Simulation summary

ordered In0.5Al0.5As0.75Sb0.25 in R3m / DFT-PBEsol / cell parameter a: 4.230 angstrom / c: 41.76 angstrom / D_calc: 4.852 g/cm3 / nearest-neighbor distance averaged over all atoms: 2.553 angstrom
ordered In1.5Al0.5O3 in R3 / DFT (LDA) / cell parameter a: 5.294 angstrom / c: 13.93 angstrom / D_calc: 6.889 g/cm3 / nearest-neighbor distance averaged over all atoms: 1.979 angstrom / minimum first-shell distance around O: 1.902 angstrom / first-shell O bond distance (max.): 2.255 angstrom
Ba6VMn3O14 in Amm2 / PBE+U / cell parameter a: 5.695 angstrom / lattice constant b: 5.694 angstrom / c: 21.14 angstrom
hexagonal gallium(II) sulfide / PBE+D3(BJ) / cell parameter a: 3.606 angstrom / c: 15.46 angstrom / D_calc: 3.884 g/cm3 / nearest-neighbor distance averaged over all atoms: 2.355 angstrom / minimum first-shell distance around Ga: 2.355 angstrom / first-shell Ga bond distance (max.): 2.455 angstrom; vs observed: a = 3.59, c = 15.44 Å (α, hexagonal), density 3.86 g/cm³ (hexagonal (lamellar))
Nb4VN5 in R-3m / DFT (LDA) / cell parameter a: 3.039 angstrom / c: 37.31 angstrom / D_calc: 8.225 g/cm3 / nearest-neighbor distance averaged over all atoms: 2.141 angstrom
ZrSi2O6 in C222, +1.5% (001) biaxial strain / DFT-PBE / cell parameter a: 5.289 angstrom / lattice constant b: 10.12 angstrom / c: 5.924 angstrom / D_calc: 2.548 g/cm3 / nearest-neighbor distance averaged over all atoms: 1.671 angstrom / minimum first-shell distance around O: 1.633 angstrom
HfTaVSi6 in P2 / DFT-PBEsol / cell parameter a: 4.723 angstrom / lattice constant b: 6.566 angstrom / c: 4.764 angstrom / D_calc: 7.474 g/cm3 / nearest-neighbor distance averaged over all atoms: 2.540 angstrom / β (conventional cell): 119.5 degrees
Li2Sb2O3Te3 in R3 / DFT-PBEsol / cell parameter a: 5.622 angstrom / c: 22.57 angstrom / D_calc: 5.551 g/cm3 / nearest-neighbor distance averaged over all atoms: 2.346 angstrom / minimum first-shell distance around Te: 2.946 angstrom / first-shell Te bond distance (max.): 3.350 angstrom
TiSnTaS6 in P3m1, +2% (0001) biaxial strain / r2SCAN+D3(BJ) / cell parameter a: 3.551 angstrom / c: 17.34 angstrom / D_calc: 4.733 g/cm3 / nearest-neighbor distance averaged over all atoms: 2.498 angstrom / minimum first-shell distance around S: 2.452 angstrom / first-shell S bond distance (max.): 2.542 angstrom
TaSiC2 in P3m1, at 1.5 GPa / DFT-PBEsol / cell parameter a: 3.205 angstrom / c: 16.29 angstrom / D_calc: 8.012 g/cm3 / nearest-neighbor distance averaged over all atoms: 1.953 angstrom / minimum first-shell distance around Si: 1.871 angstrom / first-shell Si bond distance (max.): 1.965 angstrom
beta-hafnium molybdate in C2/c, -1% (001) biaxial strain / DFT-PBEsol / cell parameter a: 11.36 angstrom / lattice constant b: 7.693 angstrom / c: 7.394 angstrom / D_calc: 6.000 g/cm3 / nearest-neighbor distance averaged over all atoms: 1.826 angstrom / minimum first-shell distance around O: 1.693 angstrom; vs observed: HfMo2O8 (C2/c): a = 11.414, b = 7.91, c = 7.439 Å (powder X-ray diffraction, on the paper's own axes)
L12 ScAl3 in Pm-3m / DFT-PBE / cell parameter a: 4.106 angstrom / D_calc: 3.020 g/cm3 / nearest-neighbor distance averaged over all atoms: 2.903 angstrom / minimum first-shell distance around Sc: 2.903 angstrom / first-shell Sc bond distance (max.): 2.903 angstrom; vs observed: a = 4.103 Å (L12 ordered cubic, 300 K), density 3.032 g/cm³ (X-ray density)
ordered CuSn0.5Si0.5O3 in R3 / DFT-PBEsol / cell parameter a: 5.068 angstrom / c: 13.56 angstrom / D_calc: 6.110 g/cm3 / nearest-neighbor distance averaged over all atoms: 1.877 angstrom
Sr2RuNbO6 in I4/m, +0.75% (001) biaxial strain / DFT-PBE / cell parameter a: 5.688 angstrom / c: 8.003 angstrom / D_calc: 5.966 g/cm3 / nearest-neighbor distance averaged over all atoms: 2.136 angstrom / minimum first-shell distance around Ru: 2.018 angstrom / first-shell Ru bond distance (max.): 2.041 angstrom
Li4Fe3CoO8 in R-3m / DFT-PBEsol / cell parameter a: 5.768 angstrom / c: 14.40 angstrom / D_calc: 4.590 g/cm3
MnBiSbTe4, isolated sheet / DFT-PBEsol / cell parameter a: 4.216 angstrom / nearest-neighbor distance averaged over all atoms: 2.928 angstrom / thickness excluding van der Waals radii: 10.65 angstrom